{"compound": "TaAu", "space_group": "P4/nmm, #129", "method": "PBEsol", "volume [Å³/atom]": 17}
{"compound": "ScO₂", "space_group": "P1̄, #2", "system": "+1% uniaxial strain along [001]", "method": "HSE03", "volume [Å³/atom]": 11}
{"compound": "InAl₃Sb₄", "space_group": "Cm, #8", "method": "PBEsol", "volume [Å³/atom]": 30}
{"compound": "Hf₂N₂S", "space_group": "P3̄m1, #164", "method": "r²SCAN", "volume [Å³/atom]": 14}
{"compound": "chalcopyrite CuAlSe₂", "system": "+1.5% uniaxial strain along [110]", "experiment": "unstrained CuAlSe2 (I-42d): volume = 21.54 Å³/atom (diffraction)", "method": "PET-OMat-S (machine-learned potential)", "volume [Å³/atom]": 22}
{"compound": "YNiHgGe₂", "space_group": "I4̄m2, #119", "system": "+1.5% biaxial strain in the (001) plane", "method": "HSE06", "volume [Å³/atom]": 19}
{"compound": "IrSn₂", "space_group": "I4/mcm, #140", "experiment": "IrSn2 (Fm-3m): volume = 21.22 Å³/atom (diffraction)", "method": "PBEsol", "volume [Å³/atom]": 20}
{"compound": "BaBi₂S₆", "space_group": "P3̄1m, #162", "method": "r²SCAN", "volume [Å³/atom]": 30}